DFT results

Crystal & Symmetry & Case & Theory & Result & measured \\
\hline
KScSiO₄ & P6₃ & - & PBEsol & directional harmonic mean hole mass ⟨1/mh*⟩⁻¹ 2.700 m0 & - \\
WMoS₄ & P-6m2 & uniaxially strained by +1.5% along [0001] & LDA & theoretical E_gap 0.8 eV & unstrained WMoS4 (alloy, P63/mmc): band gap 1.4 eV (photoluminescence at ambient conditions) \\
Si₄GeSn₃ & Cm & -1.5% isotropic strain within the (001) plane & r²SCAN & cell parameter a 13.73 angstrom; lattice constant b 4.076 angstrom; unit-cell parameter c 7.270 angstrom; density 4.475 g/cm^3; avg. NN distance rNN 2.479 angstrom; shortest Sn–neighbor distance in the first coordination shell 2.547 angstrom & - \\
CuSe & P4/nmm & uniaxially strained by -2.25% along [100] & PBE+D3(BJ) & N(E) within ~0.2 eV of EF 0.666 states/eV per atom; average vF 4.780 10⁵ m/s; E_strain 2.035 meV atom⁻¹; axial stress under uniaxial loading (tensile positive) -1.384 GPa & - \\
K₂AuPCl₆ & Fm-3m & - & r²SCAN & atomic volume 26 Å³/atom & - \\
Ba₃MnTaO₇ & Aea2 & - & PBE+U & largest atomic spin magnetic moment 3.940 μB & - \\
GeSc2SeTe3 & Imm2 & -3% uniaxial strain along [010] & LDA & axial stress under uniaxial loading (tensile positive) -5.577 GPa & - \\
HfTi₃N₄ & R-3m & - & PBEsol & N(E) within ~0.2 eV of EF 0.369 states/eV per atom & - \\
Pb₃SSe₂ & Immm & ε_biax = +2.4% in the (001) plane, all other strains zero & PBE & E_strain 11.23 meV atom⁻¹; avg. in-plane stress (+ = tension) 2.438 GPa & - \\
RbBr & Pm-3m & -2% isotropic strain within the (001) plane & LDA & atomic volume 30 Å³/atom & unstrained RbBr (Fm-3m): volume 40.65 Å³/atom (diffraction) \\
SnSi₂Ge₃ & Imm2 & -3% [010] uniaxial strain, lateral dimensions fixed & LDA & avg. NN distance rNN 2.383 angstrom; shortest Si–neighbor distance in the first coordination shell 2.344 angstrom; distance from silicon to the furthest atom in its first coordination sphere 2.395 angstrom & - \\
MnFePtNi & Pmmm & +1.5% isotropic strain within the (001) plane & PBE & distance from nickel to the furthest atom in its first coordination sphere 2.671 angstrom; out-of-plane strain ε⊥ for the (001) orientation -1.916 % & - \\
TiSnTe₄ & P2/m & in the unit cell of ZrSnTe₄ & optB88-vdW & N(E) within ~0.2 eV of EF 0.602 states/eV per atom & - \\
zinc-blende InP & - & - & GW (G0W0@PBE) & theoretical E_gap 0.9 eV & band gap 1.42 eV \\
NbMoS₄ & P-6m2 & uniaxially strained by +1.5% along [11-20] & GFN1-xTB (tight binding) & N(E) within ~0.2 eV of EF 0.751 states/eV per atom; E_strain 1.437 meV atom⁻¹; axial stress under uniaxial loading (tensile positive) 1.669 GPa & - \\
TaWCo₆ & P-6m2 & +1% isotropic strain within the (10-10) plane & MACE-MPA-0 (machine-learned potential) & E_strain 3.238 meV atom⁻¹; avg. in-plane stress (+ = tension) 4.270 GPa & - \\